Calculations on AgCuS in Cmcm, No. 63 ((100) plane strained biaxially by +1.5%) with PBEsol yield a volume of 17.8 Å³ per atom. Experiment gives unstrained AgCuS (Cmcm) a volume of 18.00 Å³/atom (diffraction). With GFN1-xTB (tight binding), we obtain for Ti2Mo2S3Se5 in P3m1, No. 156 (remark: doubtful: it relaxed to a cell whose proportions differ from the given one's by over 8%) a volume of 18.9 Å³ per atom. With PBE, we obtain for parkerite-type Pd3Bi2Se2 a volume of 22.7 Å³ per atom. With PBE, we obtain for MnCo3 in P4/mmm, No. 123 ((001) plane strained biaxially by -2%) a volume of 11.4 Å³ per atom. With PBE+D3(BJ), we obtain for In4TeSeS2 in P3m1 a volume of 29.2 Å³ per atom. With GFN1-xTB (tight binding), we obtain for CuPt-ordered GaAlAs2 a volume of 22.8 Å³ per atom. Calculations on NbTaCSi in R3m, No. 160 with PBE yield a volume of 14.2 Å³ per atom. With r2SCAN, we obtain for Ba2PbHfO6 in P4/mmm, No. 123 a volume of 15.1 Å³ per atom. With PET-OMat-S (machine-learned potential), we obtain for α-CsCl in Pm-3m (+1% biaxial strain in the (001) plane) a volume of 37.9 Å³ per atom. In the lab, unstrained CsCl (Pm-3m) shows a volume of 34.84 Å³/atom (diffraction). Calculations on Al2GeSiO7 in Cm, No. 8 ((001) plane strained biaxially by -0.5%) with rigid-ion Morse (force field) yield a volume of 10.2 Å³ per atom. Calculations on Cs2CuSbF6 in P4/mmm, No. 123 with AM05 yield a volume of 19.9 Å³ per atom. Calculations on anatase-type SnO2 in I41/amd with rigid-ion Morse (force field) yield a volume of 13.2 Å³ per atom. In experiments on SnO2 (P42/mnm), the volume is 11.91 Å³/atom (diffraction). With PBE, we obtain for CuCo2S4 in Fd-3m a volume of 15.2 Å³ per atom. In experiments on CuCo2S4 (Fd-3m), the volume is 15.14 Å³/atom (diffraction). With r2SCAN, we obtain for ThAu in Cmcm, No. 63 a volume of 26.1 Å³ per atom. Calculations on TiMo2NbSi4 in Pmm2, No. 25 with r2SCAN yield a volume of 14.9 Å³ per atom. With r2SCAN, we obtain for In3GaNAs3 in Pmm2, No. 25 a volume of 23.3 Å³ per atom.